{"formula": "ZrNCl", "case": "nanosheet, biaxially strained in plane by +2.4%", "xc": "PBEsol", "calculated direct band gap [eV]": 1.577}
{"formula": "rock salt LiCl", "xc": "SevenNet-l3i5 (machine-learned potential)", "cell volume per atom [Å^3/atom]": 17.2, "measured": "volume 17.00 Å³/atom (diffraction)"}
{"formula": "Al₄As₃P", "sg": "P4̄3m", "xc": "r2SCAN", "formation enthalpy [eV per atom]": -0.66}
{"formula": "AlB₅N₆", "sg": "Amm2", "case": "under 4.5 GPa", "xc": "GFN1-xTB (tight binding)", "calculated direct band gap [eV]": 1.578}
{"formula": "W₂MoReS₈", "sg": "P3m1", "xc": "r2SCAN", "density of electronic states g(E) within roughly 0.4 eV on either side of the Fermi level [states/eV per atom]": 0.237}
{"formula": "MgSn₃O₄", "sg": "Cm", "case": "-1.2% axial strain in the [001] direction", "xc": "PBE+D3(BJ)", "remark": "doubtful", "unit-cell parameter a [Å]": 5.159}
{"formula": "ScGaN₂", "sg": "R3̄m", "xc": "r2SCAN", "calculated band gap E_g [eV]": 1.86}
{"formula": "KAlTi₂O₆", "sg": "P4/mmm", "case": "at the lattice parameters of KScTi₂O₆", "xc": "optB88-vdW", "calculated direct band gap [eV]": 1.019}
{"formula": "TaNbSb2O10", "sg": "Pm", "case": "-0.75% biaxial strain in the (100) plane", "xc": "PET-OMAD-S (machine-learned potential)", "total energy per atom referenced to zero strain [meV/atom]": 1.931, "avg. in-plane stress (+ = tension) [GPa]": -2.853}
{"formula": "SiGe₃", "sg": "P3m1", "case": "(0001) plane strained biaxially by -0.75%", "xc": "PBEsol", "total energy per atom referenced to zero strain [meV/atom]": 1.515, "avg. in-plane stress (+ = tension) [GPa]": -1.447}
{"formula": "Mg₂Ag₃In₃", "sg": "P6̄m2", "case": "(0001) plane strained biaxially by -2.4%", "xc": "LDA", "cell volume per atom [Å^3/atom]": 18.6}
{"formula": "MnFe₂CoPt₈", "sg": "Pmm2", "xc": "MACE-MPA-0 (machine-learned potential)", "modulus of rigidity (Hill average) [GPa]": 98.17, "modulus of elasticity (Hill average) [GPa]": 258.6}
{"formula": "Y₂Sc₂InN₅", "sg": "Cm", "xc": "revPBE", "remark": "doubtful: it includes the strain energy of another functional's geometry", "formation enthalpy [eV per atom]": -1.43}
{"formula": "NaLaZr₂O₆", "sg": "Imm2", "case": "(001) plane strained biaxially by +1.2%", "xc": "PBEsol", "remark": "without LO-TO splitting", "highest optical phonon frequency at Γ [cm⁻¹]": 769}
{"formula": "CaSe2", "sg": "I4/mmm", "case": "+1% uniaxial strain along [001]", "xc": "PBEsol+D3", "calculated band gap E_g [eV]": 0.00}
{"formula": "Cs₂Tl₂Br₃Cl₃", "sg": "Fmm2", "case": "+0.8% axial strain in the [010] direction", "xc": "r2SCAN", "total energy per atom referenced to zero strain [meV/atom]": 0.172, "stress along the uniaxial loading direction (positive for tension) [GPa]": 0.259}
{"formula": "anhydrite III (CaSO₄)", "sg": "P6₂22", "xc": "PBEsol", "cell volume per atom [Å^3/atom]": 14.6, "measured": "volume 14.72 Å³/atom (diffraction)"}
{"formula": "CsKSnF₆", "sg": "P3m1", "xc": "LDA", "effective mass of electrons [mₑ]": 0.64}
{"formula": "Hf₂MoN₃", "sg": "P3̄m1", "case": "at the lattice parameters of Hf₂ZrN₃", "xc": "r2SCAN", "calculated band gap E_g [eV]": 0.00}
{"formula": "C", "sg": "R3̄", "xc": "SCC-DFTB (tight binding)", "cell volume per atom [Å^3/atom]": 5.6, "measured": "C (Fd-3m): volume 5.67 Å³/atom (diffraction)"}
{"formula": "GaAl2P3", "sg": "I-4m2", "case": "+2% biaxial strain in the (100) plane, other dimensions held", "xc": "PBEsol", "directionally averaged hole effective mass (harmonic mean) [mₑ]": 0.294, "total energy per atom referenced to zero strain [meV/atom]": 9.970, "avg. in-plane stress (+ = tension) [GPa]": 3.854}
{"formula": "LiBiO₃", "sg": "R3̄c", "xc": "BLYP", "effective mass of electrons [mₑ]": 0.55}
{"formula": "simple cubic BaBiO₃", "case": "input symmetry: R32, No. 155", "xc": "PBEsol", "formation enthalpy [eV per atom]": -1.89}
{"formula": "TaN", "sg": "P6₃/mmc", "xc": "PET-OMAD-S (machine-learned potential)", "remark": "without LO-TO splitting", "highest optical phonon frequency at Γ [cm⁻¹]": 568}